Q: What does MACE-MPA-0 (machine-learned potential) give for In₃Sb (Pmm2, no. 25)?
A: The volume per atom is 27.8 Å^3/atom.

Q: What does PET-MAD-S 1.6 (machine-learned potential) give for ordered Sn₀.₅Ge₀.₅C (Cm, no. 8) ((001) biaxial strain, ε = -0.5%)?
A: The volume per atom is 13.8 Å^3/atom.

Q: What does PET-OMAD-S (machine-learned potential) give for In₄Se₃ (Pnnm, no. 58) ((001) biaxial strain, ε = +1.2%)?
A: The volume per atom is 27.4 Å^3/atom.

Task: estimate the PET-OMat-S (machine-learned potential) result for Co₂FeNi₂Ru (Pm, no. 6) (ε_[010] = +2%, uniaxial).
Answer: volume per atom 11.6 Å^3/atom

Task: estimate the GGA-PBE result for Heusler Co₂GeMn.
Answer: volume per atom 11.7 Å^3/atom

Task: estimate the GGA-PBE result for Al₂InNP₂ (I-4m2, no. 119).
Answer: volume per atom 18.2 Å^3/atom

Task: estimate the GGA-PBEsol result for Al₂GaIn₂N₈Y₃ (Cm, no. 8) (ε_[100] = -1.2%, uniaxial).
Answer: volume per atom 11.8 Å^3/atom

Q: What does EAM (force field) give for Mo₂W₅ (Fmmm, no. 69) ((100) biaxial strain, ε = +1.5%)?
A: The volume per atom is 16.1 Å^3/atom.

Task: estimate the GGA-PBEsol result for ordered Ba₀.₅Sr₀.₅HfO₃ (P4/mmm, no. 123) ((110) biaxial strain, ε = -1.6%).
Answer: volume per atom 13.7 Å^3/atom

Task: estimate the GGA-PBEsol result for L12 Pt3In (Pm-3m).
Answer: volume per atom 15.9 Å^3/atom
In the lab, it shows a volume of 15.86 Å³/atom (diffraction).

Q: What does rigid-ion Morse (force field) give for ordered SrTi₀.₅Zr₀.₅O₃ (P4/mmm, no. 123)?
A: The volume per atom is 13.3 Å^3/atom.

Q: What does GGA-PBEsol give for GeSi₅ (Imm2, no. 44) (ε_[001] = +2%, uniaxial)?
A: The volume per atom is 20.7 Å^3/atom.

Q: What does GGA-PBE give for ordered In₀.₅Ga₀.₅Sb (P3m1, no. 156)?
A: The volume per atom is 33.3 Å^3/atom.

Q: What does GGA-PBEsol give for FeHgNiPb (P4mm, no. 99)?
A: The volume per atom is 16.6 Å^3/atom.

Q: What does r²SCAN give for C₃Ge₂Si₃Sn₂ (R3m, no. 160)?
A: The volume per atom is 16.8 Å^3/atom.

Task: estimate the GGA-PBE result for cubic perovskite AlLaO₃ (ε_[110] = -2%, uniaxial).
Answer: volume per atom 11.0 Å^3/atom
In experiments on unstrained AlLaO3 (Pm-3m), the volume is 11.11 Å³/atom (diffraction).

Q: What does rigid-ion Morse (force field) give for SrTiGeO5 (P21/c) (remark: doubtful)?
A: The volume per atom is 13.1 Å^3/atom.
Experiment gives it a volume of 12.75 Å³/atom (diffraction).

Task: estimate the PET-OMat-S (machine-learned potential) result for AsGa₃In₄P₆ (Cm, no. 8).
Answer: volume per atom 24.4 Å^3/atom

Q: What does SevenNet-l3i5 (machine-learned potential) give for AsAu₅ (R32, no. 155)?
A: The volume per atom is 18.5 Å^3/atom.

Task: estimate the GGA-PBE result for Cd3ZnO4 (P1) (remark: doubtful: the cells may differ in a second way, such as a distortion that only some of them made, so their differences needn't come from the stated change).
Answer: volume per atom 13.1 Å^3/atom

Q: What does GGA-PBEsol give for BiIn₂O₆Sc (P-3m1, no. 164)?
A: The volume per atom is 14.0 Å^3/atom.

Task: estimate the PBE+D3(BJ) result for WMo3S8 (Cm) (-2% uniaxial strain along [010]).
Answer: volume per atom 17.0 Å^3/atom

Q: What does DFT-LDA give for LiTlZn2H6 (P4/mmm) (at 5 GPa)?
A: The volume per atom is 9.2 Å^3/atom.

Q: What does r2SCAN+rVV10 give for ordered CdGe₀.₅Si₀.₅O₃ (R3, no. 146) (ε_[0001] = +2.4%, uniaxial)?
A: The volume per atom is 10.9 Å^3/atom.